Simulation summary

| Crystal | Space group | Case | Theory | Result | lab value |
|---|---|---|---|---|---|
| Cu2HgSnTeSe3 | #8 | - | HISS | calculated minimum direct energy gap 0.597 eV | - |
| FrCs4HBr4 | I4/m | +3% uniaxial strain along [100], other dimensions held | HSE06 | calculated minimum direct energy gap 3.992 eV; ΔE vs. the undeformed cell 2.442 meV per atom; uniaxial stress (+ tensile, − compressive) 0.517 GPa | - |
| CsRbLi2Te2 | #99 | - | evGW0@PBEsol | calculated minimum direct energy gap 3.691 eV | - |
| Ag4Au2TaNbS8 | #115 | (001) in-plane biaxial strain of -1% | RS-DDH | calculated minimum direct energy gap 2.919 eV | - |
| MgAl2Se4 | #111 | - | HSE06+D3(BJ) | calculated minimum direct energy gap 3.293 eV | - |
| KNaTl2I4 | #10 | -3% [100] uniaxial strain | revM11 | calculated minimum direct energy gap 7.709 eV | - |
| BiHBr2 | P63/mmc | - | HSE06+D3 | calculated minimum direct energy gap 1.478 eV | - |
| SrCaF4 | #65 | - | r2SCAN+SOC | calculated minimum direct energy gap 7.243 eV | - |
| ScInN2 | #160 | - | evGW@r2SCAN | calculated minimum direct energy gap 2.391 eV | - |
| Sc2InN3 | P-3m1 | -3.6% biaxial strain in the (0001) plane | evGW@r2SCAN | calculated minimum direct energy gap 3.376 eV | - |
| Y4Se5S | #2 | - | HSE06 | calculated minimum direct energy gap 2.237 eV | - |
| m-zirconium dioxide | - | - | r²SCAN | calculated minimum direct energy gap 4.197 eV | smallest direct gap = 5.3 eV (monoclinic, electron energy loss spectroscopy) |
| LiAl2NbO6 | #146 | - | mTASK | calculated minimum direct energy gap 4.817 eV | - |
| LiPbCl3 | Pm | - | mBJ | calculated minimum direct energy gap 5.260 eV | - |
| Tl2CdZnF6 | P4/mmm | at 6 GPa | LDA | calculated minimum direct energy gap 3.775 eV | - |
| KCdSbCl6 | #149 | (0001) in-plane biaxial strain of -3% | LDA | calculated minimum direct energy gap 3.375 eV | - |
| KLiPdO2 | #12 | - | HSE06 | calculated minimum direct energy gap 2.835 eV | - |
| SrClI | Pnma | - | evGW0@PBEsol | calculated minimum direct energy gap 5.496 eV | - |
| BFCl2 | #63 | - | RS-DDH | calculated minimum direct energy gap 9.858 eV | - |
| aluminum oxide | #160 | (10-10) in-plane biaxial strain of -1.2% | HSE06 | calculated minimum direct energy gap 6.155 eV; ΔE vs. the undeformed cell 3.295 meV per atom; average of the two in-plane principal stresses (tension taken as positive) -4.704 GPa | unstrained Al2O3 (α, R-3c): band gap = 8.7 eV (single crystal) |
| MgZn5O6 | #21 | - | RS-DDH+SOC | calculated minimum direct energy gap 3.494 eV | - |
| LuIn2GaO6 | #187 | - | CAM-B3LYP | calculated minimum direct energy gap 6.372 eV | - |
| In2Ge2ScGaS6 | C2 | - | r²SCAN | calculated minimum direct energy gap 0.964 eV | - |
| Cs3RbSe2 | #115 | external pressure of 0.5 GPa | HSE06 | calculated minimum direct energy gap 2.699 eV | - |